Computed values

With r2SCAN+U, we obtain for lanthanum nickel manganese oxide (P-62c) a max. atomic moment of 2.61 μ_B, a magnetization of 0.00 T and a ferromagnetic stabilization energy relative to the lowest competing magnetic order of -33 meV per magnetic atom. In the lab, La2NiMnO6 (P21/c) shows a saturation moment per atom of 0.424 μB (polycrystal, magnetisation at 5 K and 5 T). In the lab, La2NiMnO6 (double perovskite) shows an ordered moment of 3 μB (ceramic, for Mn, neutron diffraction).
Calculations on Al2RuO6 (P321) with DFT-r2SCAN yield a max. atomic moment of 0.77 μ_B, a magnetization of 0.00 T, a magnitude of the spin polarisation P at the Fermi energy of 0.00 % and a ferromagnetic stabilization energy relative to the lowest competing magnetic order of -20 meV per magnetic atom.
With r2SCAN+rVV10, we obtain for MnSb2Se5 (P21/m) a max. atomic moment of 3.42 μ_B, a magnetization of 0.17 T, a magnitude of the spin polarisation P at the Fermi energy of 75 % and a ferromagnetic stabilization energy relative to the lowest competing magnetic order of 5 meV per magnetic atom.
With DFT-r2SCAN, we obtain for CrCoIrPdPtZn3 (P4/nmm) a max. atomic moment of 2.86 μ_B, a magnetization of 0.00 T, a magnitude of the spin polarisation P at the Fermi energy of 0.00 % and a ferromagnetic stabilization energy relative to the lowest competing magnetic order of -69 meV per magnetic atom.
Calculations on LaTiRuO6 (P312) with r2SCAN+U yield a max. atomic moment of 1.60 μ_B, a magnetization of 0.00 T and a ferromagnetic stabilization energy relative to the lowest competing magnetic order of -8 meV per magnetic atom.
Calculations on Sc4Mg3Ag3 (P4/mmm) with DFT-r2SCAN (remark: the magnetic order is undecided) yield a max. atomic moment of 0.46 μ_B, a magnetization of 0.00 T, a magnitude of the spin polarisation P at the Fermi energy of 0.00 % and a ferromagnetic stabilization energy relative to the lowest competing magnetic order of -2 meV per magnetic atom.
With DFT-r2SCAN, we obtain for MnRu3Ge6 (Pcc2) a max. atomic moment of 2.51 μ_B, a magnetization of 0.00 T, a magnitude of the spin polarisation P at the Fermi energy of 0.00 % and a ferromagnetic stabilization energy relative to the lowest competing magnetic order of -80 meV per magnetic atom.
Calculations on SrAcFeTaO6 (P1) with r2SCAN+U yield a max. atomic moment of 3.45 μ_B, a magnetization of 0.00 T and a ferromagnetic stabilization energy relative to the lowest competing magnetic order of -7 meV per magnetic atom.
Calculations on Ti2CrMn2C2 (I4/mmm) with DFT-PBEsol yield a max. atomic moment of 1.52 μ_B, a magnetization of 0.35 T and a magnitude of the spin polarisation P at the Fermi energy of 13 %.
Calculations on Co6PdPt (Fm-3m) with DFT-PBEsol yield a max. atomic moment of 1.78 μ_B, a magnetization of 1.37 T, a magnitude of the spin polarisation P at the Fermi energy of 75 % and a ferromagnetic stabilization energy relative to the lowest competing magnetic order of 122 meV per magnetic atom.
Calculations on AgMn3F8 (P-1) with r2SCAN+U yield a max. atomic moment of 4.17 μ_B, a magnetization of 0.00 T and a ferromagnetic stabilization energy relative to the lowest competing magnetic order of -10 meV per magnetic atom.
With DFT-r2SCAN, we obtain for SrSc3As3 (C2/m) (remark: the magnetic order is undecided) a max. atomic moment of 0.12 μ_B, a magnetization of 0.02 T, a magnitude of the spin polarisation P at the Fermi energy of 13 % and a ferromagnetic stabilization energy relative to the lowest competing magnetic order of 2 meV per magnetic atom.
Calculations on ZnNb2Te4 (F-43m) with r2SCAN+rVV10 (remark: the magnetic order is undecided) yield a max. atomic moment of 0.73 μ_B, a magnetization of 0.12 T, a magnitude of the spin polarisation P at the Fermi energy of 100 % and a ferromagnetic stabilization energy relative to the lowest competing magnetic order of 3.3 meV per magnetic atom.
With DFT-r2SCAN, we obtain for Li2Ti3VN6 (C2/m) (remark: the magnetic order is undecided) a max. atomic moment of 0.26 μ_B, a magnetization of 0.00 T, a magnitude of the spin polarisation P at the Fermi energy of 0.00 % and a ferromagnetic stabilization energy relative to the lowest competing magnetic order of -2 meV per magnetic atom.
Calculations on Sc3TiMnP5 (P-3m1) with r2SCAN+rVV10 yield a max. atomic moment of 3.63 μ_B, a magnetization of 0.00 T, a magnitude of the spin polarisation P at the Fermi energy of 0.00 % and a ferromagnetic stabilization energy relative to the lowest competing magnetic order of -8.9 meV per magnetic atom.
With DFT-r2SCAN, we obtain for LaCo3Ga2 (P6/mmm) a max. atomic moment of 1.44 μ_B, a magnetization of 0.00 T, a magnitude of the spin polarisation P at the Fermi energy of 0.00 % and a ferromagnetic stabilization energy relative to the lowest competing magnetic order of -22 meV per magnetic atom.
Calculations on Ni3GeS5 (P-1) with r2SCAN+rVV10 yield a max. atomic moment of 1.37 μ_B, a magnetization of 0.00 T and a magnitude of the spin polarisation P at the Fermi energy of 0.00 %.
With DFT-r2SCAN, we obtain for ThFe2As2 (I4/mmm) a max. atomic moment of 2.98 μ_B, a magnetization of 0.00 T, a magnitude of the spin polarisation P at the Fermi energy of 0.00 % and a ferromagnetic stabilization energy relative to the lowest competing magnetic order of -32 meV per magnetic atom.
Calculations on GaMoO2 (P2_1/m) with DFT-r2SCAN yield a max. atomic moment of 0.54 μ_B, a magnetization of 0.00 T, a magnitude of the spin polarisation P at the Fermi energy of 0.00 % and a ferromagnetic stabilization energy relative to the lowest competing magnetic order of -58 meV per magnetic atom.
With DFT-r2SCAN, we obtain for LiMnNi4Ga2 (Pmmm) a max. atomic moment of 3.71 μ_B, a magnetization of 0.59 T, a magnitude of the spin polarisation P at the Fermi energy of 13 % and a ferromagnetic stabilization energy relative to the lowest competing magnetic order of 10 meV per magnetic atom.
With r2SCAN+rVV10, we obtain for GeV3OS4 (P3) a max. atomic moment of 2.11 μ_B, a magnetization of 0.01 T, a magnitude of the spin polarisation P at the Fermi energy of 3 % and a ferromagnetic stabilization energy relative to the lowest competing magnetic order of -87 meV per magnetic atom.
With DFT-HSE06, we obtain for CsBiMn4Te3 (Amm2) a max. atomic moment of 4.46 μ_B, a magnetization of 0.00 T and a ferromagnetic stabilization energy relative to the lowest competing magnetic order of -210 meV per magnetic atom.
Calculations on TiCr2GaC2 (P6_3/mmc) with DFT-r2SCAN yield a max. atomic moment of 1.87 μ_B, a magnetization of 0.00 T, a magnitude of the spin polarisation P at the Fermi energy of 0.00 % and a ferromagnetic stabilization energy relative to the lowest competing magnetic order of -22 meV per magnetic atom.
Calculations on Mn6FeIr3Ga2 (I-4m2) with DFT-r2SCAN yield a max. atomic moment of 3.72 μ_B, a magnetization of 0.20 T and a magnitude of the spin polarisation P at the Fermi energy of 5 %.